Calculated properties

| Crystal | Space group | Case | measured | Theory | Remark | Result |
|---|---|---|---|---|---|---|
| intermetallic MoCuAl | Fmmm | - | - | r2SCAN+rVV10 | - | volume 14 Å3/atom |
| CaNbNO2 | P4mm | - | - | GGA-PBEsol | - | ΘD (elastic) 449.7 K |
| wurtzite CdSe | P63mc | -0.75% uniaxial strain along [11-20] | - | SOGGA | - | E_strain 0.248 meV/atom; uniaxial stress (tension positive) -0.310 GPa |
| NaLiCu2Br4 | I222 | - | - | GGA-PBEsol | doubtful: it relaxed to a cell whose proportions differ from the given one's by over 8% | volume 25 Å3/atom |
| LaAuCu4 | F-43m | - | - | PET-OMat-S (machine-learned potential) | without LO-TO splitting | highest optical phonon frequency at Γ 234 1/cm |
| Ba5P4 (barium phosphide) | Cmce | - | a = 16.521, b = 8.342, c = 8.422 Å (on the paper's own axes) | r²SCAN | - | unit cell dimension a 16.63 Å; lattice parameter b 8.396 Å; lattice constant c 8.483 Å; calculated density 4.546 g/cc; mean nearest-neighbour distance 3.021 Å; shortest bond length from Ba to its first coordination sphere 3.220 Å |
| ordered MoS1.2Se0.8 | Cm | - | - | rVV10 | - | ΔEf -0.8 eV/atom |
| Mg5ZnTe6 | P-31m | -1% uniaxial strain along [0001] | - | r²SCAN | - | lowest zone-centre optic mode frequency (negative when imaginary) 45.97 1/cm |
| Hf2CrIn | P4/mmm | +2.4% uniaxial strain along [100], other dimensions held | - | HSE | - | calculated bandgap energy 0.0 eV |
| AgGaS2 (silver gallium sulfide) | P3m1 | - | - | PET-OMat-S (machine-learned potential) | - | highest Gamma-point phonon wavenumber of the calculated cell 346.3 1/cm |
| SrZn2N2 | P-3m1 | - | - | r²SCAN | - | volume 13 Å3/atom |
| AlB2-type VB2 | P6/mmm | - | - | MACE-MPA-0 (machine-learned potential) | without LO-TO splitting | highest optical phonon frequency at Γ 891 1/cm |
| Sn2ZrF8 (tin zirconium fluoride) | C2/m | +2.4% biaxial strain in the (001) plane | - | rVV10 | - | E_strain 3.972 meV/atom; average of the two in-plane principal stresses (tension taken as positive) 1.596 GPa |
| MgZr3N (magnesium zirconium nitride) | Pm-3m | - | - | r²SCAN | without LO-TO splitting | highest optical phonon frequency at Γ 518 1/cm |
| intermetallic Pt2CuAl5 | Pm | - | - | GGA-PBEsol | - | lowest zone-centre optic mode frequency (negative when imaginary) 72.80 1/cm; EPC constant λ 0.455; 300 K electron mean free path 7.890 nm |
| Pb4HgS3Se2 | R3m | - | - | GGA-PBEsol | without LO-TO splitting | highest optical phonon frequency at Γ 226 1/cm |
| intermetallic Cu2AgZn | P4mm | - | - | r2SCAN+SOC | - | calculated bandgap energy 0.0 eV |
| CaNi2SiAs | I4mm | - | - | r²SCAN | - | out-of-plane (c-axis) ρλ product 11.65 10⁻¹⁶ Ω m² |
| intermetallic ScAgPdIn | F-43m | - | - | MACE-MPA-0 (machine-learned potential) | - | lowest zone-centre optic mode frequency (negative when imaginary) 72.56 1/cm |
| LiAgSO4 | I-4 | - | - | MACE-MPA-0 (machine-learned potential) | without LO-TO splitting | highest optical phonon frequency at Γ 1010 1/cm |
| HfNb2Te6 (hafnium niobium telluride) | P-31m | - | - | HSE06+D3(BJ) | - | lowest zone-centre optic mode frequency (negative when imaginary) 83.22 1/cm |
| Rb2VF4 (rubidium vanadium fluoride) | I4/mmm | +1% biaxial strain in the (001) plane, other dimensions held | - | LC-ωPBE | - | magnetic moment 0.0 μ_B/atom |
| intermetallic BaPdCuGa | R3m | -1.5% biaxial strain in the (0001) plane | - | TM | - | volume 22 Å3/atom |
| Ru2CuPtO8 (ruthenium copper platinum oxide) | Immm | - | - | GGA-PBEsol | - | density of states N(E) averaged over approximately EF ± 0.4 eV 0.637 states/eV per atom |
| AgCuCdSiSe4 | I-4 | on the lattice of AgCuZnSiSe4 | - | GGA-PBEsol | without LO-TO splitting | highest optical phonon frequency at Γ 429 1/cm |
| Ca2RhNiZn | Imm2 | at 9 GPa | - | r²SCAN | - | distance from Ca to its farthest first-shell neighbor 3.411 Å; relative volume change -9.536 % |
| Sn2PtS4Se2 | P3m1 | - | - | r2SCAN+D3(BJ) | - | unit cell dimension a 3.675 Å; lattice constant c 17.32 Å; calculated density 5.888 g/cc; mean nearest-neighbour distance 2.544 Å |
| Cd5STe4 | I-4 | +2.25% shear strain between [001] and [110] | - | r²SCAN | - | E_strain 1.084 meV/atom; τ 0.468 GPa |
| intermetallic Fe4Sn3 | I4/mmm | - | - | GGA-PBEsol | - | density of states N(E) averaged over approximately EF ± 0.2 eV 0.817 states/eV per atom; spin polarization near EF -33.91 %; highest spin magnetic moment among all atomic sites 2.415 Bohr magnetons |
| Cu2ZnTiS4 (copper zinc titanium sulfide) | I-42m | - | - | GGA-PBEsol | - | calculated min. direct gap 0.809 eV |
| ordered Sr0.5Ca0.5O2 | P2/c | - | - | DFT-LDA | doubtful: it includes the strain energy of another functional's geometry | mixing energy relative to SrO2 and CaO2 in the C2/c structure 12.89 meV/atom |
| intermetallic Mo2Cu | I4/mmm | on the lattice of Mo2Al | - | WC | - | calculated bandgap energy 0.0 eV |